1. In2NAs (space group P3m1): GGA-PBE volume 22.2 Å³/atom
2. rhombohedral Mn2NiAuSb2 (space group R3m), at 4 GPa: LDA density of states within about 0.2 eV of the Fermi level 0.357 states/eV per atom, spin polarisation near the Fermi level 0.64 %, largest spin moment on one atom 3.964 μB
3. HfGe4SiN8 (space group C2/m): PET-OMat-S (machine-learned potential) shear modulus (Hill average) 143.6 GPa, Young's modulus (Hill average) 348.2 GPa
4. wurtzite CdS (space group P63mc), +3% uniaxial strain along [11-20]: AM05 energy relative to the unstrained cell 3.392 meV/atom, uniaxial stress, positive in tension 1.535 GPa
5. rock-salt YS (space group Fm-3m): WC density of states within about 0.2 eV of the Fermi level 0.440 states/eV per atom, mean Fermi velocity 8.993 10⁵ m/s
6. HgGeS2, sheet, on the lattice of HgGeSe2: GGA-PBE (remark: doubtful) electron affinity 5.40 eV
7. cubic BaZrO3 (space group Pm-3m): GGA-PBEsol energy of formation -3.38 eV/atom; vs measured: formation enthalpy -1780 kJ/mol (298 K, Barin's thermochemical tables)
8. orthorhombic InSb (space group Immm), -1.5% biaxial strain in the (100) plane: GGA-PBEsol volume 26.0 Å³/atom; vs measured: unstrained InSb (F-43m): volume 33.98 Å³/atom (diffraction)